hybrid DFT (HSE06) run on VCu (space group Cmmm) finished: calculated band gap = 0.00 eV
HISS run on TaVNi6 (space group Cmmm, no. 65) finished: volume = 11.2 Å³/atom
DFT (PBEsol) run on Ir7Ga (space group Fm-3m, no. 225) finished: calculated band gap = 0.00 eV
DFT (r2SCAN) run on BaSr3Mg2As4 (space group Cm, no. 8) finished: hole mass (harmonic mean over directions) = 0.483 m_e, highest zone-centre vibration of the computed cell = 275.1 cm⁻¹, energy of mixing from Ba2MgAs2 and Sr2MgAs2 in the Cmc21 structure = 17.56 meV/atom
MACE-MPA-0 (machine-learned potential) run on Rb2PbI4 (space group C2/m, no. 12) finished: lowest optical phonon at the zone centre (negative if imaginary) = 31.68 cm⁻¹
DFT (r2SCAN) run on TiGaB (space group P-6m2, no. 187) finished: lowest optical phonon at the zone centre (negative if imaginary) = 79.73 cm⁻¹
DFT-LDA run on BeAuVO4 (space group I-4, no. 82) (remark: doubtful) finished: mean electronic relative permittivity = 6.582, long-wavelength refractive index (mean over directions) = 2.566
PET-MAD-S 1.6 (machine-learned potential) run on SrLuAgSe3 (space group C2/m) finished: elastic Debye temperature = 220.0 K
r2SCAN+D3(BJ) run on 2H-SnS2, 3 GPa (remark: doubtful: two programs disagree under rev-vdW-DF2) finished: lattice thermal conductivity along the c axis at 300 K = 4.917 W/(m K) [experimental value: SnS2 (P-3m1): thermal conductivity = 3.45 W/(m K) (nanostructure, 16 nm, in the basal plane, 295 K, microfabricated thermoelectric measurement platform)]
SevenNet-l3i5 (machine-learned potential) run on PtPd6Cu (space group Fm-3m, no. 225) (remark: without LO-TO splitting) finished: highest zone-center phonon = 198 cm-1
PET-OMAD-S (machine-learned potential) run on Ag2LaSi2 (space group P4/mmm) finished: volume = 19.1 Å³/atom [experimental value: Ag2LaSi2 (I4/mmm): volume = 19.63 Å³/atom (diffraction)]
CAM-B3LYP run on LiLuC2O6 (space group R-3, no. 148) finished: calculated band gap = 9.90 eV
SCAN run on zinc blende BeTe, [001] axis strained uniaxially by -0.5% finished: energy relative to the unstrained cell = 0.166 meV/atom, uniaxial stress, positive in tension = -0.405 GPa
BLYP run on RbCsCaH4 (space group I4mm, no. 107) finished: lowest optical phonon at the zone centre (negative if imaginary) = 51.50 cm⁻¹
BEEF-vdW run on TiCr2SiC4 (space group P3m1, no. 156) finished: formation energy = 0.16 eV/atom
PET-OMAD-S (machine-learned potential) run on La3SbAs2 (space group Immm, no. 71) (remark: without LO-TO splitting) finished: highest zone-center phonon = 145 cm-1
DFT (PBEsol) run on Li2TlPO4 (space group I-42m) finished: formation energy = -2.05 eV/atom
DFT (PBEsol) run on cubic VC, +3.38% shear deformation between [110] and [001] finished: density of states within about 0.2 eV of the Fermi level = 0.544 states/eV per atom, mean Fermi velocity = 4.789 10⁵ m/s, energy relative to the unstrained cell = 6.024 meV/atom, shear stress = 6.632 GPa
SCAN+rVV10 run on Sn5Ge4Si3 (space group P3m1) finished: volume = 26.4 Å³/atom
MACE-MPA-0 (machine-learned potential) run on Ga5AlP4Sb2 (space group Pmm2, no. 25) finished: formation energy = -0.33 eV/atom
DFT (r2SCAN) run on In2GeTe (space group I-42d, no. 122), (001)-plane biaxial strain: +1.6% finished: volume = 33.2 Å³/atom
hybrid DFT (HSE06) run on NbIrCo2 (space group P4/mmm, no. 123) finished: lowest optical phonon at the zone centre (negative if imaginary) = 156.8 cm⁻¹
mBEEF run on Ba2Nb2O7 (space group C2/m, no. 12), [010] axis strained uniaxially by +3% finished: volume = 20.7 Å³/atom
revTPSS run on RbCrS2 (space group R3m, no. 160), (10-10)-plane biaxial strain: -2% finished: magnetic moment = 0.75 μB/atom
DFT-LDA run on coesite (SiO2), (100)-plane biaxial strain: +1.2% finished: calculated band gap = 5.58 eV [experimental value: unstrained SiO2 (phase not stated): band gap = 9.0 eV (300 K)]
DFT (PBEsol) run on CaGeSe2 (space group Pm, no. 6) finished: lowest optical phonon at the zone centre (negative if imaginary) = 64.54 cm⁻¹
DFT (PBEsol) run on Ta2Si (space group I4/mcm, no. 140), (001)-plane biaxial strain: +1.5% finished: lowest optical phonon at the zone centre (negative if imaginary) = 109.4 cm⁻¹
PET-OMat-S (machine-learned potential) run on Sc2Zn (space group Cmcm, no. 63) (remark: without LO-TO splitting) finished: highest zone-center phonon = 261 cm-1
PET-MAD-S 1.6 (machine-learned potential) run on CaZn5As4 (space group P-3m1, no. 164) (remark: without LO-TO splitting) finished: highest zone-center phonon = 219 cm-1
PET-OMat-S (machine-learned potential) run on NiAg8 (space group I4/mmm, no. 139) finished: formation energy = 0.07 eV/atom
DFT (PBEsol) run on MnSi4 (space group Im-3m, no. 229), at the lattice parameters of MnGe4 finished: mean distance to the nearest neighbour = 2.435 Å, mean distance from the Si site to its 2 nearest neighbours = 2.435 Å
LDA+U run on Na3TiF7 (space group R3m) (remark: doubtful) finished: hole mass (harmonic mean over directions) = 3.836 m_e